First-principles data

PET-OMAD-S (machine-learned potential) run on yttrium indium scandium nitride YInSc5N7 in Cm, (001) plane strained biaxially by +1% finished: volume = 12 Å³/atom
GGA-PBEsol run on hexagonal close-packed Ru, (0001) plane strained biaxially by -1% finished: volume = 13 Å³/atom; vs observed: unstrained Ru (P63/mmc): volume 13.55 Å³/atom (diffraction)